Simulation summary

According to PBEsol, hexagonal RhHfGe (space group P6̄2m) (-2% biaxial strain parallel to (0001)) has a DOS within ~0.2 eV of EF of 0.543 states/eV per atom, a ΔE vs. the undeformed cell of 10.86 meV per atom and a mean in-plane stress σ∥ (positive = tensile) of -5.878 GPa.
At the PBEsol level, Na6ZnSn2 (space group C2/m) (-2.4% biaxial strain in the (010) plane) shows a DOS within ~0.2 eV of EF of 0.089 states/eV per atom.
At the PBEsol level, BaCuPbO4 (space group I4mm) (+1.5% biaxial strain in the (100) plane) shows a DOS within ~0.2 eV of EF of 0.397 states/eV per atom and a ΔE vs. the undeformed cell of 2.670 meV per atom.
At the LAK level, Sr2RuSnO6 (space group P4/mmm) (at 5 GPa) shows a DOS within ~0.2 eV of EF of 0.132 states/eV per atom, a spin polarization near EF of -99.19 % and a largest local spin magnetic moment μ_spin of 1.425 μB.
According to SCAN, orthorhombic TaNbSi₂ (space group Pmm2) (uniaxial [001] strain of -2%) has a DOS within ~0.2 eV of EF of 0.358 states/eV per atom and an average Fermi velocity of 7.386 10⁵ m/s.
At the PBEsol level, rhombohedral BiFe₂AsO₆ (space group R3) shows a DOS within ~0.2 eV of EF of 0.403 states/eV per atom, a spin polarization near EF of -99.90 % and a largest local spin magnetic moment μ_spin of 3.533 μB.
At the PBE level, hexagonal Ni₆BSi₂ (space group P6̄2m) shows a DOS within ~0.2 eV of EF of 0.449 states/eV per atom.
At the PBE level, Ge8SiC (space group Imm2) (+1.12% shear strain between [100] and [010]) shows a DOS within ~0.2 eV of EF of 0.106 states/eV per atom, a ΔE vs. the undeformed cell of 0.319 meV per atom and a shear stress σs of 0.434 GPa.
At the r²SCAN level, molybdenum (Mo) shows a DOS within ~0.2 eV of EF of 0.567 states/eV per atom, an average Fermi velocity of 8.304 10⁵ m/s, a direction-averaged ωp of 8.623 eV and a direction-averaged ρλ of 6.267 10⁻¹⁶ Ω m². Experimentally, it has a plasma energy of 7.5 eV. Experimentally, Mo (Im-3m) has a product of resistivity and mean free path of 6.2 10⁻¹⁶ Ω m² (film, 295 K, by Fuchs' model, Fuchs-Sondheimer fit of resistivity against thickness).
According to revPBE, CaF2-type cobalt disilicide (-1.5% biaxial strain parallel to (110)) has a DOS within ~0.2 eV of EF of 0.354 states/eV per atom, an average Fermi velocity of 7.199 10⁵ m/s, a ΔE vs. the undeformed cell of 5.931 meV per atom and a mean in-plane stress σ∥ (positive = tensile) of -4.909 GPa.
At the PBE level, cubic chromium metal (Cr) (space group Im3̄m) shows a DOS within ~0.2 eV of EF of 0.709 states/eV per atom, an average Fermi velocity of 5.251 10⁵ m/s, a GH of 128.4 GPa, a Hill-averaged Young's modulus of 331.6 GPa, an elastic stiffness coefficient c11 of 517.9 GPa and an elastic stiffness coefficient c12 of 137.2 GPa. In experiments on it, the shear modulus is 115 GPa (bcc, polycrystal), the Young's modulus is 280 GPa (293 K), the C11 is 348 GPa (bcc) and the C12 is 67.8 GPa (bcc, single crystal, 298 K, adiabatic).
At the PBE+SOC level, hcp yttrium (space group P6₃/mmc) shows a DOS within ~0.2 eV of EF of 1.948 states/eV per atom and an average Fermi velocity of 2.586 10⁵ m/s.
According to PBEsol, Cd3Mn2Te5 (space group R-3m) (remark: not the ground state) has a DOS within ~0.2 eV of EF of 0.415 states/eV per atom, a spin polarization near EF of 9.60 % and a largest local spin magnetic moment μ_spin of 4.078 μB.
According to rev-vdW-DF2, rhombohedral AlBiSb₂Te₆ (space group R3m) (+0.8% biaxial strain parallel to (0001)) has a DOS within ~0.2 eV of EF of 0.051 states/eV per atom, a ΔE vs. the undeformed cell of 0.812 meV per atom and a mean in-plane stress σ∥ (positive = tensile) of 0.510 GPa.
At the PBEsol level, AlB2-type vanadium diboride (space group P6/mmm) shows a DOS within ~0.2 eV of EF of 0.389 states/eV per atom, an average Fermi velocity of 5.067 10⁵ m/s, a GH of 253.7 GPa, a Hill-averaged Young's modulus of 593.5 GPa, an elastic stiffness coefficient c11 of 707.4 GPa and an elastic stiffness coefficient c12 of 127.8 GPa. Experiment gives it a Young's modulus of 510 GPa.
At the PBE level, Cd (space group P6/mmm) shows a DOS within ~0.2 eV of EF of 0.414 states/eV per atom.